| compound | symmetry | system | theory | remark | result | lab value |
|---|---|---|---|---|---|---|
| Cu3VS3Te | R3m | - | optB88-vdW | - | volume 21.4 Å³ per atom | - |
| CsAlF4 | P4/mmm | on the lattice of RbAlF4 | BEEF-vdW | without LO-TO splitting | highest zone-center phonon 676 cm⁻¹ | - |
| Ir2In3 | P-3m1 | - | HSE06 | - | density of states within about 0.2 eV of the Fermi level 0.487 states/eV per atom; shear modulus (Hill average) 57.06 GPa; Young's modulus (Hill average) 152.1 GPa; elastic constant C11 225.1 GPa; elastic constant C12 119.2 GPa; elastic constant C13 99.19 GPa | - |
| ZrTiB4 | P6/mmm | 1 + 1 superlattice | r2SCAN+SOC | - | resistivity times mean free path, ρλ (along c) 29.85 10⁻¹⁶ Ω m² | - |
| silver iron sulfide (AgFeS2) | I-4 | - | PBEsol+SOC | - | magnetic moment 0.00 μB per atom | - |
| BeZn2STe2 | P63mc | biaxial ε∥ = -3%, (11-20) plane | HSE06 | - | computed band gap 1.39 eV | - |
| ScZrRuIr | F-43m | - | MACE-MPA-0 (machine-learned potential) | - | shear modulus (Hill average) 75.10 GPa; Young's modulus (Hill average) 196.4 GPa; elastic constant C11 278.9 GPa; elastic constant C12 116.0 GPa; elastic constant C44 71.14 GPa; Poisson's ratio (Hill average) 0.308 | - |
| CoC2N2S2 | P-1 | - | r2SCAN+rVV10 | - | hole mass (harmonic mean over directions) 1.270 m_e; shear modulus (Hill average) 15.89 GPa; Young's modulus (Hill average) 40.60 GPa; highest zone-centre vibration of the computed cell 2197 cm⁻¹; largest spin moment on one atom 0.968 μB; Poisson's ratio (Hill average) 0.278 | CoC2N2S2 (C2/m): ordered moment 3.018 μB (for Co, 1.5 K, powder neutron diffraction) |
| ordered W0.75Mo0.25C | P-6m2 | - | PET-OMat-S (machine-learned potential) | without LO-TO splitting | highest zone-center phonon 749 cm⁻¹ | - |
| HfNbC2 | P4/mmm | - | PET-OMAD-S (machine-learned potential) | - | shear modulus (Hill average) 160.0 GPa; Young's modulus (Hill average) 396.6 GPa; elastic constant C11 460.4 GPa; elastic constant C12 203.3 GPa; elastic constant C13 95.73 GPa; elastic constant C33 573.6 GPa | - |
| ZrAuZn4 | P6/mmm | - | PBEsol | - | volume 15.6 Å³ per atom | - |
| LuScTa2O8 | I-4m2 | - | mBJ | - | hole mass (harmonic mean over directions) 2.012 m_e | - |
| KRb2TeF | P4/mmm | - | r2SCAN | - | hole mass (harmonic mean over directions) 0.690 m_e; shear modulus (Hill average) 13.50 GPa; Young's modulus (Hill average) 33.46 GPa; elastic constant C11 45.48 GPa; elastic constant C12 7.48 GPa | - |
| MoPtO4 | I41md | on the lattice of MnPtO4 | PBEsol+DMFT | - | largest lasting moment of a d shell in the paramagnet 1.346 μB; largest instantaneous moment of a d shell 1.979 μB | - |
| RbCsAg3AuAs2 | Cm | - | r2SCAN+SOC | - | formation energy -0.25 eV per atom | - |
| CsLi2As | R-3m | - | LDA (VWN) | - | hole mass (harmonic mean over directions) 0.329 m_e | - |
| ordered CdSe0.6Te0.4 | Immm | - | r2SCAN | - | lowest optical phonon at the zone centre (negative if imaginary) -31.45 cm⁻¹ | - |
| ordered Mg0.5Cd1.5Pd | P6/mmm | - | WC | - | computed band gap 0.00 eV | - |
| Sc3Cu3SiGe2 | P-62m | - | PBEsol | - | density of states within about 0.2 eV of the Fermi level 0.179 states/eV per atom; shear modulus (Hill average) 80.22 GPa; Young's modulus (Hill average) 196.9 GPa; elastic constant C11 209.3 GPa; elastic constant C12 64.26 GPa; elastic constant C13 80.06 GPa | - |
| chalcopyrite copper gallium diselenide | I-42d | uniaxial ε_[100] = +1.6%, ε⊥ = 0 | r2SCAN | - | lowest optical phonon at the zone centre (negative if imaginary) 65.82 cm⁻¹ | - |
| NiAu2In | P4/mmm | - | HSE06 | - | volume 16.6 Å³ per atom | - |
| Ca2CuIn | P4/mmm | using the Ca2AgIn cell parameters | LDA | doubtful | mean Fermi velocity 4.685 10⁵ m/s | - |
| SrRu2Ga3 | P6/mmm | - | PET-MAD-S 1.6 (machine-learned potential) | - | volume 18.2 Å³ per atom | - |
| B2NP | P-4m2 | biaxial ε∥ = -3%, (110) plane | r2SCAN | without LO-TO splitting | highest zone-center phonon 1030 cm⁻¹ | - |
| K2NaH2F | Cm | - | DD-RSH-CAM | - | computed band gap 6.53 eV | - |
| ordered Ba0.5Sr0.5F2 | P4/mmm | - | HSE06 | - | computed band gap 8.64 eV | - |
| Mg2SiTe4 | I-42m | - | PET-MAD-S 1.6 (machine-learned potential) | - | formation energy -0.63 eV per atom | - |
| Cs3LaSc2S6 | Cm | - | r2SCAN | - | volume 28.2 Å³ per atom | - |
| cubic calcium hexafluorozirconate | - | - | LDA | - | static dielectric constant 5.7 | - |
| ordered Zn0.25Cd0.75Te | Pmm2 | - | r2SCAN | - | hole mass (harmonic mean over directions) 0.215 m_e | - |
| Ni5GaAs | P4/mmm | - | PBEsol+DMFT | - | largest lasting moment of a d shell in the paramagnet 0.049 μB; largest instantaneous moment of a d shell 1.000 μB; mass enhancement of the quasiparticles 1.366 | - |
| V2Ru2Pt3Au | Fmmm | - | PBEsol | - | computed band gap 0.00 eV | - |